Simulation summary

At the HSE06@PBE level, a (1 0 0) slab of Ga3PAs2 (space group Imm2, no. 44) (5.9 Å thin film) shows a computed direct band gap of 1.385 eV.

According to DFT-PBEsol, a (11-20) slab of HfSn (space group R-3m, no. 166) (11.2 Å thin film) has a mean nearest-neighbor separation of 2.978 Å, a film thickness measured between the outermost atomic centers of 9.698 Å and a shortest interatomic distance of 2.870 Å.

At the DFT (r2SCAN) level, ordered W0.25Mo0.75C (space group Imm2, no. 44) shows an average DOS within approximately ±0.4 eV of the Fermi level of 0.186 states/eV per atom.

According to DFT (r2SCAN), ordered In0.5Al0.5P0.5Sb0.5 (space group Pmm2, no. 25) has an ω_max(Γ) of the simulation cell of 398.3 1/cm.

In the lab, YAs (Fm-3m) shows a volume of 24.21 Å³/atom (diffraction). According to SevenNet-l3i5 (machine-learned potential), NaCl-type yttrium arsenide has a volume per atom of 24.9 Å³/atom.

According to DFT (r2SCAN), a (11-20) slab of ordered Sn0.25Si0.75 (space group P3m1, no. 156) (H-terminated 4.0 Å slab) has a z_max − z_min of the non-H nuclei in the slab of 2.126 Å and a d_min (non-H atoms only) of 2.341 Å.

At the DFT (r2SCAN) level, a (0 1 0) slab of PdNiSi2 (space group Pmc2_1, no. 26) (17.8 Å thin film) shows a computed band-gap energy of 0.00 eV.

When the (001) surface of Ag (Fm-3m) is measured, the work function is 4.64 eV (fcc, single crystal, (001) face). At the DFT (r2SCAN) level, a (0 0 1) slab of silver (6.1 Å thin film) shows a work function of 4.29 eV.

According to SevenNet-l3i5 (machine-learned potential), Ta2NbSi9C12 (space group P31m, no. 157) has a bulk modulus K of 192 GPa.

At the HSE06@PBE level, a (1 0 0) slab of Al3P2As (space group Imm2, no. 44) (7.8 Å thin film) shows a computed direct band gap of 2.397 eV.

At the DFT (r2SCAN) level, Ti2VW3N6 (space group Imm2) shows a heat of formation of -1.13 eV/atom.

In the lab, PtSi (Pnma) shows a volume of 14.95 Å³/atom (diffraction). At the DFT-PBE level, MnP-type platinum silicide shows a volume per atom of 15.4 Å³/atom.

At the EAM (force field) level, Co4NiPt2Cu5 (space group Pmm2, no. 25) shows a Hill shear modulus of 55.55 GPa, a modulus of elasticity (Hill average) of 149.6 GPa, an ω_max(Γ) of the simulation cell of 293.0 1/cm, a ΔH_mix relative to Co4Ni3Cu5 (Pmm2) and Co4Pt3Cu5 (Pmm2) of -16.98 meV atom⁻¹, a polycrystalline Poisson's ratio ν (Hill average) of 0.346 and a longitudinal sound speed in the polycrystalline material of 4.455 km/s.

Measurements on TiO2 (rutile, P42/mnm) find a mean surface energy of 2.2 J/m² (surface enthalpy). According to PET-MAD-S 1.6 (machine-learned potential), the (010) surface of TiO2 (space group Pnma) (9.2 Å film) has an E_surf of 0.73 J/m2.

According to DFT-PBE, CsKAgInBr6 (space group F-43m) (remark: doubtful: it includes the strain energy of another functional's geometry) has a ΔH_mix relative to Cs2AgInBr6 (Fm-3m) and K2AgInBr6 (Fm-3m) of 0.742 meV atom⁻¹.

At the DFT (LDA) level, a (110)-oriented film of AuPt (thickness ≈ 8 Å, Al substituted for the outermost Au) shows an average DOS within approximately ±0.2 eV of the Fermi level of 0.430 states/eV per atom.